Calculated properties

Al1 Cr2 Mn3 (space group P4/mmm, #123) (+3% isotropic strain within the (001) plane) was studied in DFT-HSE06, where its mean atomic volume equals 11.6 Å3/atom.
Within DFT-r2SCAN, O4 Pb1 Sr2 (space group Pbam, #55) is found to have a computed band gap of 1.87 eV. Experimentally, it has a band gap of 1.75 eV (orthorhombic Pbam, powder, 300 K, UV-Vis diffuse reflectance).
Within EAM (force field), Cu1 Mo2 Pt1 (space group Pmm2, #25) is found to have a GH of 19.76 GPa, a Hill Young's modulus EH of 56.37 GPa, a ν (Hill average) of 0.427, a longitudinal wave velocity of the polycrystalline aggregate of 3.535 km s⁻¹, a polycrystalline shear wave velocity of 1.264 km s⁻¹ and a Debye temperature from elastic wave velocities of 172.9 K.
ordered Zr1.5Ti0.5NbN3 (space group C2/m, #12) was studied in DFT-PBEsol, where its bulk modulus B0 equals 290 GPa.
MgHfCuZn (space group F-43m) was studied in optPBE-vdW, where its minimum optical phonon frequency ω_min at the Γ point (imaginary modes negative) equals 127.0 cm⁻¹.
Co1 Mn1 Zn4 (space group P4/mmm, #123) was studied in DFT (LDA), where its magnetic moment per atom equals 0.40 μB/atom.
Within DFT-HSE06, Ag1 Cd1 Ga1 Se3 (space group Cm, #8) is found to have a computed band gap of 0.84 eV.
Within DFT-HSE06, Bi1 Br3 Cl3 Cs1 Hg1 (space group P1, #1) (lattice fixed to that of RbHgBiBr3Cl3) is found to have a computed band gap of 3.66 eV.
Cl1 F6 Na1 (space group R-3, #148) was studied in DFT (LDA) (remark: doubtful: it relaxed to a cell whose proportions differ from the given one's by over 8%), where its mean atomic volume equals 11.2 Å3/atom.
Within DFT-HSE06, YCuZnAl2 (space group I4mm) is found to have a computed band gap of 0.00 eV.
La1 O8 Sc1 Ta2 (space group C2, #5) (-2% isotropic strain within the (100) plane) was studied in DFT-r2SCAN, where its mean atomic volume equals 12.1 Å3/atom.
Within LAK, F1 H2 K2 Rb1 (space group I4/mmm, #139) (+1.5% isotropic strain within the (001) plane) is found to have a strain energy of 1.285 meV atom⁻¹ and an average of the two in-plane principal stresses (tension taken as positive) of 0.775 GPa.
Within DFT-PBEsol, ordered Mg0.25Hg0.75Se0.25Te0.75 (space group R3m, #160) is found to have a minimum optical phonon frequency ω_min at the Γ point (imaginary modes negative) of 14.80 cm⁻¹, a Tr(κL)/3 at 300 K of 0.639 W m-1 K-1, a 300 K lattice thermal conductivity (LTC) transverse to the c axis of 0.613 W m-1 K-1, a lattice thermal conductivity in the c direction at 300 K of 0.691 W m-1 K-1 and a Tr(κL)/3 at 300 K with zero isotopic mass variance of 0.640 W m-1 K-1.
Al4 Ge1 Ir5 (space group P4/mmm, #123) (-2% uniaxial strain parallel to [110]) was studied in v2-sregTM, where its density of states within about 0.2 eV of the Fermi energy equals 0.286 states/eV per atom.
Cu4 Y1 Zn2 (space group I4/mmm, #139) (+0.75% isotropic strain within the (001) plane) was studied in DFT-PBEsol, where its mean atomic volume equals 14.3 Å3/atom.
Within RPA@r²SCAN, As2 Ba3 (space group P-3m1, #164) (remark: doubtful: it includes the strain energy of another functional's geometry) is found to have an E_form of -1.25 eV atom⁻¹.
LaMg6Al2 (space group P4/mmm) was studied in DFT-r2SCAN, where its E_form equals -0.16 eV atom⁻¹.
Within rVV10, Be1 F1 H1 (space group I212121, #24) (-3% isotropic strain within the (100) plane) is found to have a mean atomic volume of 9.8 Å3/atom.
Within HSE03, Al2 As4 Ba2 Mg1 (space group C2/m, #12) is found to have a computed band gap of 0.72 eV.
Within PET-OMat-S (machine-learned potential), GaAlN2 (space group I-42d) (-0.75% biaxial strain in the (001) plane) is found to have a strain energy of 1.113 meV atom⁻¹ and an average of the two in-plane principal stresses (tension taken as positive) of -2.144 GPa.
Within DFT-HSE06, Mo2 Ta5 (space group I4/mmm, #139) is found to have a density of states within about 0.2 eV of the Fermi energy of 0.915 states/eV per atom.
Nb2 Re1 S8 Zr1 (space group P3m1, #156) (-1.6% isotropic strain within the (0001) plane) was studied in vdW-DF (remark: doubtful: a missing or small moment may come from starting with too little spin, or none), where its magnetic moment per atom equals 0.01 μB/atom.
Cd2SiS4 (space group I-42m) (+2% uniaxial strain along [100]) was studied in DFT-r2SCAN, where its static dielectric constant equals 8.7.
Within DFT-r2SCAN, Pb3ZnSTeSe2 (space group Amm2) is found to have a mh* (harmonic average over directions) of 0.290 m_e.